Computed values

DFT-r2SCAN gives Ga3 Ir1 Y1 [P21/m] a calculated electronic band gap of 0.00 eV.
DFT-HSE06 gives Fr1 Gd1 Se4 [P4/nbm] a calculated electronic band gap of 1.33 eV.
DFT-r2SCAN predicts that Ni3 Pt1 Zn4 [Pmmm] has a calculated electronic band gap of 0.00 eV.
DFT-HSE06 gives Ag1 F4 Ni1 [Cmmm] a calculated electronic band gap of 0.94 eV.
DFT-HSE06 gives F2 P1 S4 Tl5 [Amm2] a calculated electronic band gap of 2.20 eV.
DFT-HSE06 predicts that Nb2 O6 W1 [P42/mnm] has a calculated electronic band gap of 0.44 eV.
DFT-HSE06 gives Ca1 Mg14 Ni1 O16 [P4/mmm] a calculated electronic band gap of 5.53 eV.
DFT-r2SCAN predicts that Ir3 Mg2 Sn1 [R-3m] has a calculated electronic band gap of 0.00 eV.
DFT-r2SCAN predicts that H4 S1 Sm2 [R-3m] (remark: 4f levels left out) has a calculated electronic band gap of 1.58 eV.
DFT-HSE06 predicts that S1 Se2 Y2 [C2/m] has a calculated electronic band gap of 2.24 eV.
DFT-r2SCAN predicts that Ga1 Ni9 Y2 [Cmmm] has a calculated electronic band gap of 0.00 eV.
DFT-HSE06 predicts that Ba7 P1 Se5 [Cmcm] has a calculated electronic band gap of 0.00 eV.
DFT-HSE06 predicts that C22H16F6N4O8S2U [P-1] has a calculated electronic band gap of 3.23 eV.
DFT-HSE06 gives Nb1 Pt1 Te5 [Cmcm] a calculated electronic band gap of 0.00 eV.
DFT-HSE06 predicts that Cl2 F4 Ge1 Tl2 [C2/m] has a calculated electronic band gap of 4.62 eV.
DFT-HSE06 predicts that FrIn(SO4)2 [C2/m] has a calculated electronic band gap of 5.95 eV.
DFT-HSE06 gives Al1 Ba2 Li1 O4 [P21/m] a calculated electronic band gap of 5.20 eV.
DFT-HSE06 predicts that antiperovskite Co3PdN has a calculated electronic band gap of 0.00 eV.
DFT-r2SCAN gives Ge1 Li2 Se3 [Cc] a calculated electronic band gap of 1.69 eV.
DFT-HSE06 predicts that C20H20N4O6S2 [P-1] has a calculated electronic band gap of 3.84 eV.
DFT-HSE06 predicts that Br3 Cl2 In5 [C2/m] has a calculated electronic band gap of 1.47 eV.
DFT-r2SCAN predicts that Au1 Mo1 V2 [P4/mmm] has a calculated electronic band gap of 0.00 eV.
DFT-HSE06 predicts that C8H16HgMnN12S8 [I-4] has a calculated electronic band gap of 3.88 eV.
DFT-HSE06 predicts that Cu1 F4 Rb2 [Cmce] has a calculated electronic band gap of 4.91 eV.
DFT-r2SCAN gives C1 La6 N2 O3 [C2/m] a calculated electronic band gap of 0.00 eV.
r2SCAN+rVV10 gives Bi1 Cl6 Cs2 K1 [P21/c] a calculated electronic band gap of 4.46 eV. Measurements on Bi1 Cl6 Cs2 K1 (Fm-3m) find an optical gap of 3.35 eV (powder, diffuse reflectance).
DFT-HSE06 predicts that Ca2 Co3 O8 [P-1] has a calculated electronic band gap of 2.61 eV.
DFT-HSE06 gives Cs3CuCd2F9 [C2/m] a calculated electronic band gap of 4.06 eV.
DFT-HSE06 predicts that Na2CrTi2Te6 [P-1] has a calculated electronic band gap of 0.30 eV.
DFT-HSE06 predicts that Co10 Fe1 Mn4 Si5 [R-3m] has a calculated electronic band gap of 0.00 eV.
DFT-r2SCAN gives At1 Cs2 O6 Rb3 [C2/m] a calculated electronic band gap of 1.57 eV.
r2SCAN+rVV10 gives Mn2 Se6 Tl3 U1 [C2/m] a calculated electronic band gap of 0.54 eV.